DFT results

| compound | symmetry | system | theory | calculated minimum direct energy gap [eV] | experiment |
|---|---|---|---|---|---|
| InSbSe3 | No. 160 | +0.75% (0001) biaxial strain | HSEsol | 0.880 | unstrained InSbSe3 (Pnma): band gap = 0.92 eV (optical measurement) |
| SiO2 | No. 180 | uniaxial strain ∥ [0001]: -1.5% | PBE | 5.800 | unstrained SiO2 (P42/mnm): optical gap = 8.75 eV (single crystal, 290 K, optical absorption threshold) |
| ordered Sr0.25Ca0.75O | No. 12 | - | revTPSS | 3.810 | - |
| InAlPSb | Pmm2 | +2.4% uniaxial strain along [001], other dimensions held | PBE | 0.181 | - |